AlC2SiTi3V [No. 156] was studied in r2SCAN meta-GGA, where its mean atomic volume equals 12.8 Å^3/atom. Within r2SCAN+rVV10, Cl6KNi2Tl [No. 225] is found to have a shear modulus μ of 29.1 GPa and a modulus of elasticity of 73 GPa. Within GGA-PBE, As2Cu3KNa2 [No. 166] is found to have a calculated smallest valence-to-conduction band separation at the same k-point of 0.61 eV. Within r2SCAN+rVV10, Gd2Mg3Au5 [R-3m] is found to have a shear modulus μ of 27.1 GPa and a modulus of elasticity of 73.6 GPa. Al3NaP2S2 [No. 115] was studied in r2SCAN meta-GGA, where its formation enthalpy equals -1.04 eV/atom. Within PBEsol+DMFT at 600 K, paramagnetic, CaO6Rh2Y [No. 38] (double counting: following, kelvin: 600) is found to have a DMFT-calculated electronic gap of the paramagnet of 0.0 eV, a mass enhancement m*/m from DFT+DMFT of 1.4, a γ per formula unit (DMFT) of 16.7 mJ/(mol K²), a maximum single-axis long-lived local moment of the paramagnetic phase from DMFT of 0.3 μ_B and a highest DMFT-calculated instantaneous local moment along the quantization axis of 1.24 μ_B. Within HSEsol, monoclinic Cu2GeS3 is found to have a total magnetic moment per atom of 0.00 μB per atom. Within r2SCAN meta-GGA, NdCo4B [P6/mmm] is found to have a mean atomic volume of 12.7 Å^3/atom. Experimentally, NdCo4B (P6/mmm) has a volume of 12.84 Å³/atom (diffraction). Within r2SCAN meta-GGA, BaLu2O5Pt [No. 127] is found to have a mean atomic volume of 13.5 Å^3/atom. LaRbSe2 [No. 166] was studied in r2SCAN+rVV10, where its formation enthalpy equals -2.09 eV/atom. As2Ba2MgO6 [No. 166] was studied in HSE06 hybrid DFT, where its calculated smallest valence-to-conduction band separation at the same k-point equals 5.22 eV. Within r2SCAN meta-GGA, Li2Mg3Si2 [R3m] is found to have a mean atomic volume of 18.2 Å^3/atom. Hg3Na2O4 [No. 12] was studied in HSE06 hybrid DFT, where its calculated E_gap equals 2.75 eV. Within GGA-PBE, BaCuLuS3 [No. 63] is found to have a mean atomic volume of 22.7 Å^3/atom. GaGe5Mn6Nd [No. 38] was studied in r2SCAN meta-GGA, where its mean atomic volume equals 16.2 Å^3/atom. Within HSE06 hybrid DFT, BaP2Zn2 [No. 139] is found to have a calculated E_gap of 0.50 eV. Within r2SCAN meta-GGA, BaNaO6W2 [No. 123] is found to have a formation enthalpy of -2.44 eV/atom. Ni6AlSe2 [I-4m2] was studied in GGA-PBE, where its total magnetic moment per atom equals 0.00 μB per atom. Within r2SCAN meta-GGA, GdRu2Si [No. 63] is found to have a formation enthalpy of -0.64 eV/atom. Within r2SCAN+rVV10, LiOH·3H2O [No. 8] is found to have a calculated E_gap of 5.33 eV. BaCrO6Si2 [No. 123] (element: Cr) was studied in PBEsol+U+V (U and V by linear response), where its PBEsol+U+V max. site moment equals 2.99 μ_B. NbO6Re [No. 11] was studied in HSE06 hybrid DFT, where its calculated E_gap equals 1.71 eV. Within GW (G₀W₀@r2SCAN), LaYGeBr2 [R3m] is found to have a calculated E_gap of 0.82 eV. Within r2SCAN0, AcBr6K3 [No. 12] is found to have a calculated smallest valence-to-conduction band separation at the same k-point of 6.77 eV, a calculated density of 3.25 g/cc and an energy above the lowest-energy combination of other phases of 71 meV atom⁻¹.